{"compound": "trigonal PbGe7", "space_group": "P3m1", "method": "GGA-PBEsol", "theoretical band gap Eg [eV]": 0.00}
{"compound": "rhombohedral SrIn2SnO6", "space_group": "R3", "method": "GGA-PBEsol", "remark": "doubtful", "orientationally averaged effective hole mass (harmonic average) [m_e]": 3.603}
{"compound": "monoclinic MgCdZn2S4", "space_group": "Cm", "system": "+1.6% (001) biaxial strain", "method": "PET-OMat-S (machine-learned potential)", "mean atomic volume [A^3/atom]": 22.6}
{"compound": "orthorhombic Ba3La", "space_group": "Pmm2", "method": "GGA-PBEsol", "bulk resistivity at room temperature [μΩ cm]": 137.0}
{"compound": "trigonal Cs2LiInCl6", "space_group": "P-3m1", "system": "+0.75% uniaxial strain parallel to [1-100]", "method": "GGA-PBEsol", "frequency of the lowest Γ-point optical mode (negative values denote imaginary frequencies) [cm^-1]": 32.68}
{"compound": "orthorhombic Sc4As3Se", "space_group": "Cmmm", "method": "r²SCAN", "remark": "without LO-TO splitting", "top zone-centre optical mode [cm^-1]": 274}
{"compound": "orthorhombic Mg3SSe2", "space_group": "Immm", "method": "r²SCAN", "remark": "without LO-TO splitting", "top zone-centre optical mode [cm^-1]": 260}
{"compound": "tetragonal GdTeF", "space_group": "P4/nmm", "method": "r²SCAN", "θD from the mean sound velocity [K]": 261.4}
{"compound": "monoclinic Ca3Cd2P4", "space_group": "C2/m", "method": "r²SCAN", "remark": "without LO-TO splitting", "top zone-centre optical mode [cm^-1]": 402}
{"compound": "cubic Sn4O", "space_group": "Pm-3m", "method": "HSE", "mean atomic volume [A^3/atom]": 23.1}
{"compound": "triclinic SnPbCl4", "space_group": "P-1", "method": "optB88-vdW", "theoretical band gap Eg [eV]": 2.93}
{"compound": "rhombohedral Zr2VGa3", "space_group": "R-3m", "method": "AM05", "density of states within about 0.2 eV of the Fermi energy [states/eV per atom]": 0.902, "spin polarisation of the electronic states near the Fermi level [%]": -1.92, "maximum local spin moment [μB]": 0.181}
{"compound": "monoclinic TaZrSi4", "space_group": "Cm", "method": "r²SCAN", "density of states within about 0.2 eV of the Fermi energy [states/eV per atom]": 0.441, "direction-averaged Drude plasma frequency [eV]": 3.789, "(ρλ)_avg over directions [10⁻¹⁶ Ω m²]": 17.09}
{"compound": "orthorhombic AuAg", "space_group": "Pmma", "method": "GGA-PBEsol", "mean atomic volume [A^3/atom]": 16.8}
{"compound": "tetragonal Cr2Pt3", "space_group": "I4/mmm", "method": "GGA-PBEsol", "remark": "without LO-TO splitting", "top zone-centre optical mode [cm^-1]": 302}
{"compound": "tetragonal SbTe3", "space_group": "P4/mmm", "method": "LDA", "remark": "doubtful", "density of states within about 0.2 eV of the Fermi energy [states/eV per atom]": 0.515, "average electron speed at the Fermi level [10⁵ m/s]": 12.47}
{"compound": "Sn4PbSeTe4", "space_group": "R3m", "method": "mTASK", "me* [m_e]": 0.20}
{"compound": "monoclinic Cd2Hg2SeS2Te", "space_group": "Pm", "system": "+2% uniaxial strain parallel to [010]", "method": "Stillinger-Weber (force field)", "remark": "without LO-TO splitting", "top zone-centre optical mode [cm^-1]": 353}
{"compound": "cubic Ag2O", "space_group": "Fm-3m", "method": "PBEsol0", "remark": "doubtful: the run may have ended in a false, metastable or unconverged electronic or spin state", "theoretical band gap Eg [eV]": 0.62, "experimental value": "Ag2O (Pn-3m): band gap 1.2 eV"}
{"compound": "cubic PtPdNi4", "space_group": "F-43m", "method": "AM05", "theoretical band gap Eg [eV]": 0.00}
{"compound": "tetragonal CdY2Ag", "space_group": "P4/mmm", "method": "GGA-PBEsol", "elastic stiffness coefficient c13 [GPa]": 59.96, "elastic stiffness coefficient c33 [GPa]": 82.42, "elastic stiffness coefficient c44 [GPa]": 40.30, "Poisson's ratio from the Hill-averaged bulk and shear moduli": 0.332, "longitudinal acoustic velocity (polycrystalline average) [km/s]": 3.884, "transverse elastic wave velocity in the polycrystal [km/s]": 1.950}
{"compound": "trigonal InAl2PSb2", "space_group": "P3m1", "method": "LDA", "mean atomic volume [A^3/atom]": 27.3}
{"compound": "tetragonal TiMo2Ru3", "space_group": "P4/mmm", "system": "lattice fixed to that of TiTa2Ru3", "method": "r2SCAN+SOC", "density of states within about 0.2 eV of the Fermi energy [states/eV per atom]": 1.146}
{"compound": "orthorhombic Ca2SnO4", "space_group": "Pbam", "system": "+3% (001) biaxial strain", "method": "MN15-L", "theoretical minimum direct band gap [eV]": 3.239, "experimental value": "unstrained Ca2SnO4 (Pbam): band gap 5.05 eV"}
{"compound": "tetragonal VIr", "method": "revTPSS", "mean atomic volume [A^3/atom]": 13.5, "experimental value": "volume 13.79 Å³/atom (diffraction)"}
{"compound": "trigonal CuY2S3", "space_group": "P-3m1", "method": "SCAN", "remark": "doubtful: it includes the strain energy of another functional's geometry", "ΔEf [eV/atom]": -1.74}
{"compound": "tetragonal ZrNbSn", "space_group": "I4/mmm", "method": "r²SCAN", "density of states within about 0.4 eV of the Fermi energy [states/eV per atom]": 0.575}
{"compound": "cubic Mg3Zn5Ge4", "space_group": "P-43m", "method": "GGA-PBEsol", "K0 [GPa]": 63}
{"compound": "orthorhombic W2IrRu", "space_group": "Cmmm", "method": "OFR2", "ΔEf [eV/atom]": -0.11}
{"compound": "rhombohedral Ca2Pd3Au", "space_group": "R-3m", "method": "AM05", "density of states within about 0.2 eV of the Fermi energy [states/eV per atom]": 0.461}
{"compound": "cubic ZrRuAl2", "space_group": "F-43m", "method": "HSEsol", "theoretical minimum direct band gap [eV]": 0.642}
{"compound": "SrNiAuCd", "space_group": "R3m", "system": "+4.5% biaxial strain in the (11-20) plane", "method": "r²SCAN", "mean atomic volume [A^3/atom]": 24.6}